compound & symmetry & method & result & lab value \\
\hline
Y4N3 & R-3m & DFT-PBEsol & resistivity at 300 K 23.3 μΩ cm & - \\
GdAsTe & Pnma & Boltzmann equation in r2SCAN & share of the lattice thermal conductivity that is tunnelling between modes at 300 K by the Boltzmann equation in r2SCAN 2.41 %; mean width of the phonons, as a share of their frequency, at 300 K by the Boltzmann equation in r2SCAN 0.85 % & - \\
Ga2Te2Se & Cc & DFT-HSE06 & calculated least direct gap 2.05 eV & Ga2Te2Se (defect zincblende, vacancies without long-range order, F-43m): band gap = 1.27 eV (optical transmission and reflectance) \\
CoPSe & Pbca & r2SCAN+rVV10 & lattice thermal conductivity along a at 300 K by the Boltzmann equation in r2SCAN 28.38 W/(m K); lattice thermal conductivity along b at 300 K by the Boltzmann equation in r2SCAN 28.91 W/(m K); lattice thermal conductivity along c at 300 K by the Boltzmann equation in r2SCAN 22.11 W/(m K); free path beyond which half of the heat is carried at 300 K by the Boltzmann equation in r2SCAN 80.6 nm; mean lattice thermal conductivity with one isotope of each element at 300 K by the Boltzmann equation in r2SCAN 28.94 W/(m K); share of the heat-carrying phonons' scattering that is by four-phonon collisions at 300 K by the Boltzmann equation in r2SCAN 2.5 % & - \\